compound & space group & system & method & remark & result & experiment \\
\hline
Pd3TeS2Se3 & P3m1 & - & r²SCAN+D3(BJ) & - & mean density of states in a window of roughly ±0.2 eV centred on EF 0.414 states/eV per atom & - \\
Cd₃GeN & Pm3̄m & on the lattice of Mg3GeN & MS2 & - & mean density of states in a window of roughly ±0.2 eV centred on EF 0.385 states/eV per atom & - \\
SrPtGa & P6̄m2 & - & mBEEF & - & mean density of states in a window of roughly ±0.2 eV centred on EF 0.559 states/eV per atom; average Fermi velocity 5.733 10⁵ m/s & - \\
D022 vanadium trialuminide & - & -0.8% uniaxial strain along [100] & r2SCAN meta-GGA & - & mean density of states in a window of roughly ±0.2 eV centred on EF 0.213 states/eV per atom; average Fermi velocity 2.043 10⁵ m/s; E(ε) − E(0) 0.589 meV per atom; uniaxial normal stress (compression negative) -1.627 GPa & - \\
Hf₂PdAg₃ & P4mm & - & WC & - & mean density of states in a window of roughly ±0.2 eV centred on EF 0.478 states/eV per atom & - \\
TiAu3 & P4/mmm & - & HSE06 hybrid DFT & - & mean density of states in a window of roughly ±0.2 eV centred on EF 0.420 states/eV per atom; average Fermi velocity 8.234 10⁵ m/s & - \\
Zr₈Pd & I4/mmm & - & optB88-vdW & - & mean density of states in a window of roughly ±0.2 eV centred on EF 1.389 states/eV per atom & - \\
W2IrCo & Pmmm & - & HSE06 hybrid DFT & - & mean density of states in a window of roughly ±0.2 eV centred on EF 0.375 states/eV per atom; average Fermi velocity 7.490 10⁵ m/s & - \\
Pd₂AuZn₃ & P4/mmm & +0.5% biaxial strain in the (001) plane & r2SCAN meta-GGA & - & mean density of states in a window of roughly ±0.2 eV centred on EF 0.295 states/eV per atom; E(ε) − E(0) 0.176 meV per atom; mean in-plane stress (negative in compression) 0.501 GPa & - \\
Nb₆V & C2/m & - & optB86b-vdW & - & mean density of states in a window of roughly ±0.2 eV centred on EF 1.596 states/eV per atom & - \\
Ti₂PdNiZn₂In₂ & P4̄m2 & on the lattice of Zr2PdNiZn2In2 & GGA-PBEsol & - & mean density of states in a window of roughly ±0.2 eV centred on EF 0.570 states/eV per atom & - \\
VMn2 & C2/m & - & optB86b-vdW+SOC & doubtful & mean density of states in a window of roughly ±0.2 eV centred on EF 1.403 states/eV per atom; maximum spin magnetic moment on a single atom 2.495 μ_B; largest single-atom μ_orb (magnitude) 0.020 μ_B & - \\
Ge₃Si₂C & P3m1 & +1.6% biaxial strain in the (11-20) plane & r²SCAN+SOC & - & mean density of states in a window of roughly ±0.2 eV centred on EF 0.062 states/eV per atom; E(ε) − E(0) 6.154 meV per atom; mean in-plane stress (negative in compression) 3.315 GPa & - \\
CaRuCoSi₂ & I4̄m2 & - & HSE06 hybrid DFT & - & mean density of states in a window of roughly ±0.2 eV centred on EF 0.367 states/eV per atom & - \\
V₃S₂Se₄ & P3̄m1 & - & r²SCAN+D3(BJ) & - & mean density of states in a window of roughly ±0.2 eV centred on EF 0.487 states/eV per atom; spin polarization P close to the Fermi level 82.23 %; maximum spin magnetic moment on a single atom 1.248 μ_B & - \\
rock-salt TaC & Fm-3m & +1.5% uniaxial strain along [110] & r²SCAN+SOC & - & mean density of states in a window of roughly ±0.2 eV centred on EF 0.304 states/eV per atom; average Fermi velocity 9.801 10⁵ m/s; isotropically averaged Drude plasma energy 8.361 eV; directionally averaged resistivity–mean free path product 7.055 10⁻¹⁶ Ω m²; E(ε) − E(0) 3.502 meV per atom; uniaxial normal stress (compression negative) 6.966 GPa & unstrained TaC (Fm-3m): plasma energy = 7.9 eV (fit to optical phase data) \\
MoTaNb₂C₂ & P3m1 & - & HSE06 hybrid DFT & - & mean density of states in a window of roughly ±0.2 eV centred on EF 0.277 states/eV per atom & - \\
Zr₂CTe & P6₃/mmc & on the lattice of Zr2BTe & r2SCAN meta-GGA & - & mean density of states in a window of roughly ±0.2 eV centred on EF 0.261 states/eV per atom & - \\
VMoN & Imma & - & GGA-PBEsol & - & mean density of states in a window of roughly ±0.2 eV centred on EF 0.505 states/eV per atom; isotropically averaged Drude plasma energy 3.603 eV; directionally averaged resistivity–mean free path product 14.21 10⁻¹⁶ Ω m² & - \\
Mo₂RhAl & P4/mmm & - & SCAN & - & mean density of states in a window of roughly ±0.2 eV centred on EF 0.599 states/eV per atom; average Fermi velocity 3.731 10⁵ m/s & - \\
Mg₂CuSn & P4/mmm & - & vdW-DF3-opt2 & doubtful & mean density of states in a window of roughly ±0.2 eV centred on EF 0.343 states/eV per atom; average Fermi velocity 10.01 10⁵ m/s & - \\
orthorhombic SrCuO₂ & - & -2% biaxial strain in the (010) plane & HSE06 hybrid DFT & doubtful: a missing or small moment may come from starting with too little spin, or none & mean density of states in a window of roughly ±0.2 eV centred on EF 0.130 states/eV per atom & - \\
Ti₂Sn & P6₃/mmc & +3% biaxial strain in the (0001) plane & r²SCAN+SOC & - & mean density of states in a window of roughly ±0.2 eV centred on EF 0.546 states/eV per atom; E(ε) − E(0) 29.43 meV per atom; mean in-plane stress (negative in compression) 8.058 GPa & - \\
TiPtAl & P6₃/mmc & - & r²SCAN+SOC & - & mean density of states in a window of roughly ±0.2 eV centred on EF 0.617 states/eV per atom & - \\
discandium carbide & R3̄m & - & MS2 & - & mean density of states in a window of roughly ±0.2 eV centred on EF 0.439 states/eV per atom; average Fermi velocity 1.561 10⁵ m/s & - \\
Cu₅AuIn₂ & I4/mmm & - & GGA-PBEsol & - & mean density of states in a window of roughly ±0.2 eV centred on EF 0.281 states/eV per atom & - \\
Zr₄AuAg & P4/mmm & - & LAK & - & mean density of states in a window of roughly ±0.2 eV centred on EF 0.437 states/eV per atom & - \\
Mg₆CuAg & I4/mmm & - & HISS+SOC & - & mean density of states in a window of roughly ±0.2 eV centred on EF 0.271 states/eV per atom & - \\
RhPd5 & P4/mmm & - & r²SCAN+D3(BJ)-ATM & - & mean density of states in a window of roughly ±0.2 eV centred on EF 1.918 states/eV per atom & - \\
CoNiGa₂ & P4/mmm & - & r2SCAN meta-GGA & - & mean density of states in a window of roughly ±0.2 eV centred on EF 0.272 states/eV per atom; average Fermi velocity 7.711 10⁵ m/s; spin polarization P close to the Fermi level 19.66 %; maximum spin magnetic moment on a single atom 1.089 μ_B & - \\
TiZrGe & Pmm2 & - & PBEsol+SOC & - & mean density of states in a window of roughly ±0.2 eV centred on EF 0.829 states/eV per atom & - \\
Ag₂ZnIn & I4̄m2 & - & optB88-vdW & - & mean density of states in a window of roughly ±0.2 eV centred on EF 0.331 states/eV per atom; average Fermi velocity 9.466 10⁵ m/s & - \\